Simulation summary

Task: estimate the PBE result for ordered InP0.6As0.4 [Imm2, no. 44].
Answer: calculated energy band gap 0.20 eV
As measured, InP0.6As0.4 (alloy, F-43m) has a band gap of 0.93 eV (film, 4 K, photoluminescence).

Task: estimate the r2SCAN result for LaRu2As2 [I4/mmm] (on the lattice of LaRu2Si2).
Answer: calculated energy band gap 0.00 eV
Experimentally, unstrained LaRu2As2 (I4/mmm) has a band gap of 0 eV (a metal, no gap).

Q: What does PBEsol give for yttrium aluminum gallium nitride (YAlGa6N8) [C2/m, no. 12] (remark: doubtful: the gap is so narrow that the bands may be crossed or inverted)?
A: The calculated energy band gap is 0.03 eV.

Task: estimate the PBE0@PBE result for LaAlO3 [I4/mcm] (+1% uniaxial strain along [001]).
Answer: calculated energy band gap 5.80 eV
Measurements on unstrained LaAlO3 (perovskite) find a band gap of 5.6 eV (d-state bandgap).

Q: What does PBEsol give for TiGeO4 [Cmmm, no. 65]?
A: The calculated energy band gap is 1.21 eV.

Task: estimate the r2SCAN result for PdPb2 [I4/mcm] (at 1 GPa).
Answer: calculated energy band gap 0.00 eV
When PdPb2 (I4/mcm) at ambient pressure is measured, the band gap is 0 eV (a metal, no gap).

Q: What does PW91 give for a sheet of Bi2Br3I3?
A: The calculated energy band gap is 2.67 eV.

Q: What does WC give for spinel magnesium gallate [Fd-3m, no. 227] ((001)-plane biaxial strain: -1%)?
A: The calculated energy band gap is 3.00 eV.